Calculated properties

crystal & symmetry & case & method & remark & result & experimental value \\
\hline
Cu2CdSiTe2S2 & C2 & - & r2SCAN+rVV10 with the gap of HSE06, with independent particles & - & n_max at 1550 nm 2.94 & - \\
tetragonal Sr2Cu6P5 & No. 139 & compare: mixture & BEEF-vdW against the same mixture relaxed again & - & BEEF-vdW energy relative to the mixture of competing phases 4 meV per atom & - \\
Ti2SnO6 & P42/mnm & - & r2SCAN & - & D_calc 5.22 g/cm³; E_compound − E_competing phases 39 meV per atom; atomisation energy per atom 6.10 eV/atom & - \\
orthorhombic SrNiSn2 & No. 63 & - & r2SCAN+rVV10 & - & D_calc 6.64 g/cm³; E_compound − E_competing phases -9 meV per atom; atomisation energy per atom 3.99 eV/atom; total DOS at the Fermi energy 0.47 per eV per atom & - \\
rhombohedral MgHfO3 & No. 161 & - & Boltzmann equation in r2SCAN & - & relative coherence contribution to the lattice thermal conductivity at 600 K (BTE, r2SCAN) 8.87 %; ratio of maximum to minimum directional lattice thermal conductivity at 600 K from the Boltzmann transport equation with the r2SCAN functional 1.16; worst-direction phonon thermal conductivity k_ph at 600 K (Boltzmann transport, r2SCAN) 5.16 W/(m·K); mean relative spectral width of the phonon modes at 600 K from Boltzmann transport theory at the r²SCAN level 3.22 %; lattice thermal conductivity (κ_xx + κ_yy + κ_zz)/3 at 600 K in r2SCAN 5.43 W/(m·K) & - \\
triclinic TaV2O6 & No. 1 & - & r2SCAN+U & - & E_f -2.7 eV/atom & - \\
rhombohedral InGeCl3 & No. 161 & - & HSE06 & relaxed again to a c axis 14% longer than its try's & HSE06 maximum zone-center phonon frequency without the non-analytical term correction 312 cm-1; integrated molar absorption coefficient of the strongest IR line at the HSE06 level 379 km/mol per formula unit; total IR intensity per unit volume (HSE06) 4.42 km/mol per Å³; HSE06 IR intensity ratio I_max/ΣI 48 %; strongest IR-active phonon frequency from the HSE06 hybrid functional 227 cm-1 & - \\
K5Bi2Sb2 & C2/m & - & r2SCAN+rVV10 & - & E_f -0.5 eV/atom & - \\
Zn2SnO4 & P4122 & (001) surface & r2SCAN+rVV10 & - & specific surface energy 1.4 J/m^2 & - \\
BaAg2Te2 & Pnma & - & HSE06+D3 & - & E_f -0.9 eV/atom & - \\
PdAsSe & P213 & - & r2SCAN & - & magnetic moment per atom 0.0 Bohr magnetons per atom & - \\
rhombohedral CaHgO2 & No. 166 & - & Boltzmann equation in r2SCAN & - & relative coherence contribution to the lattice thermal conductivity at 300 K (BTE, r2SCAN) 0.99 %; r2SCAN anisotropy ratio (max/min) of the lattice thermal conductivity κ_L at 300 K 1.49; smallest principal value of the lattice thermal conductivity tensor at 300 K calculated with the r²SCAN functional 14.49 W/(m·K); average frequency-normalised phonon broadening at 300 K at the r2SCAN level 2.2 %; orientation-averaged phonon thermal conductivity at 300 K from r²SCAN Boltzmann transport calculations 16.84 W/(m·K) & - \\
cubic GaTa4Te4Se4 & No. 216 & - & r2SCAN & - & mean atomic volume 25 Å^3/atom & volume 24.51 Å³/atom (295 K, diffraction) \\
tetragonal Rb4ZrTe4 & No. 137 & - & HSE06 & - & phonon thermal conductivity along a at 300 K from the BTE with HSE06 force constants 0.35 W/(m·K); κ_L along b at 300 K (BTE, HSE06) 0.35 W/(m·K); component of the lattice thermal conductivity tensor along c at 300 K (DFT-HSE06, BTE) 0.30 W/(m·K); phonon mean-free-path at a normalised accumulated thermal conductivity of 0.5 at 300 K (Peierls–Boltzmann equation, HSE06) 13.5 nm; average isotopically pure lattice thermal conductivity at 300 K (BTE, HSE06) 0.34 W/(m·K); relative contribution of four-phonon processes to the scattering of heat-carrying modes at 300 K, from the Boltzmann transport equation with HSE06 19.4 % & - \\
Ni2HfSb & P63/mmc & - & the Boltzmann equation for a metal (on r2SCAN's electron-phonon coupling, with PBEsol's spin-orbit correction) & - & electron mean free path at 300 K 4.3 nm; phonon-limited electrical resistivity at 300 K 49.69 μΩ-cm; line resistivity at 8 nm linewidth and 300 K (square cross-section, r2SCAN with any spin-orbit coupling correction) 53.0 μΩ-cm; Drude relaxation time at 300 K (r2SCAN, with any spin-orbit correction) 8.9 fs; r2SCAN electrical resistivity anisotropy ratio (max/min, including any SOC correction) 3.54; lowest principal value of ρ_e-ph at 300 K from r2SCAN with any correction for spin-orbit interaction 37.80 μΩ-cm & - \\
monoclinic NiSnF4(100) surface & No. 15 & - & r2SCAN+U & - & ionization potential (IP) 6.2 eV & - \\
tetragonal Sr2CuO3Cl & No. 129 & - & r2SCAN+U+rVV10 & - & K_0 82 GPa & - \\
CuAlTeS & Cc & - & DD-r2SCANH with spin-orbit coupling & - & theoretical bandgap 2.7 eV & - \\
K2NiF4-type Ba2RuO4 & No. 139 & - & r2SCAN & - & mean atomic volume 15 Å^3/atom & - \\
rhombohedral Ni2Mn3O8 & No. 166 & temperature: 300 & Boltzmann equation in r2SCAN+U & - & r2SCAN+U BTE mode-averaged phonon linewidth normalized by frequency at 300 K 0.97 %; coherence fraction κ_C/κ_L at 300 K (r2SCAN+U, BTE) 1.96 % & - \\
tetragonal Ni5GaS & No. 123 & - & r2SCAN & - & E_f -0.3 eV/atom & - \\
monoclinic Mg2GaPN4 & No. 7 & - & r2SCAN & - & K_0 172 GPa & - \\
monoclinic Hf2ZrO & No. 9 & - & r2SCAN & - & electron–phonon coupling constant times mean square phonon energy in r2SCAN 104 meV²; ω_log (r2SCAN) 16.5 meV; pair-breaking current density in the absence of defects 0.00 MA/cm² & - \\
trigonal SrCu2GeS4 & No. 154 & - & Boltzmann equation in r2SCAN & - & relative coherence contribution to the lattice thermal conductivity at 300 K (BTE, r2SCAN) 12.31 %; ratio of maximum to minimum directional lattice thermal conductivity at 300 K from the Boltzmann transport equation with the r2SCAN functional 1.07; smallest principal value of the lattice thermal conductivity tensor at 300 K calculated with the r²SCAN functional 1.66 W/(m·K); mean relative spectral width of the phonon modes at 300 K from Boltzmann transport theory at the r²SCAN level 4.26 %; orientation-averaged phonon thermal conductivity at 300 K from r²SCAN Boltzmann transport calculations 1.73 W/(m·K) & - \\
rhombohedral YTi2Fe9 & No. 166 & j: 1.6, double counting: fixed, bands: r2scan, kelvin: 600 & r2SCAN+DMFT at 600 K with J = 1.6 eV and a fixed double counting & - & sensitivity of the electrical resistivity to a factor-of-ten decrease in the assumed scattering rate 1 %; paramagnetic PF (DMFT, 600 K) 0.0 μW/(cm K²); electronic thermal conductivity κ_e in the paramagnetic state at 600 K from DMFT 9.9 W/(m·K) & - \\
hexagonal GdAgSn & No. 186 & - & r2SCAN & - & E_f -0.6 eV/atom & - \\
monoclinic Ge2SeS2 & No. 9 & - & DD-RSH-CAM with spin-orbit coupling & - & offset of the lowest direct gap above the band gap calculated with DD-RSH-CAM 0.31 eV & - \\
monoclinic Be2Sn2As3P & No. 5 & - & r2SCANh & - & ε_s 12 & - \\
CaTa2O6 & Pnma & - & HSE06 & - & theoretical E_g (direct) 5.15 eV & - \\
LiLaTiO4 & P4/nmm & temperature: 300, mass of: Li, mass: 107.9 & Boltzmann equation in the hybrid HSE06, with Li's mass set to 107.9 & - & κ_C/(κ_P + κ_C) at T = 300 K (phonon BTE, HSE06, mass substitution on one element) 12.29 %; 4ph share of the total scattering rate of heat-carrying phonons at 300 K (HSE06 phonon BTE, mass substitution on one element) 9.4 %; κ_L-weighted median phonon MFP at 300 K (HSE06 BTE, one element's atomic mass modified) 15.2 nm; a-axis lattice thermal conductivity at 300 K (BTE, HSE06, atomic mass of one element modified) 4.65 W/(m·K); lattice thermal conductivity along the b axis at 300 K from the Boltzmann transport equation in HSE06 with the atomic mass of one element changed 4.65 W/(m·K); c-axis κ_L at 300 K (HSE06, phonon BTE, one element's mass modified) 2.60 W/(m·K) & - \\
tetragonal Ag2GaAlS4(102) surface & No. 82 & - & r2SCAN+rVV10 & - & specific surface energy 0.7 J/m^2 & - \\
NbRhP & Pnma & - & linear response in PBEsol & - & electron-phonon coupling parameter λ_el-ph 1.01 & - \\